Formula  Space group  System  Theory  Remark  net magnetization [μB/atom]  expt.
(110)-oriented GaCo2Ge surface  Fm-3m, No. 225  8.1 Å thick film  HSE12s  -  0.88  -
CrFe2Al  P4/mmm  -  rev-vdW-DF2  -  0.00  CrFe2Al (Fm-3m): saturation moment per atom = 0.3952 μB (2 K, SQUID)
TlMoO4  Cmmm, No. 65  -  DFT (PBEsol)  -  0.13  -
CoPt8  I4/mmm  (100) surface, 4.1 Å film  PBEsol+SOC  doubtful  0.46  -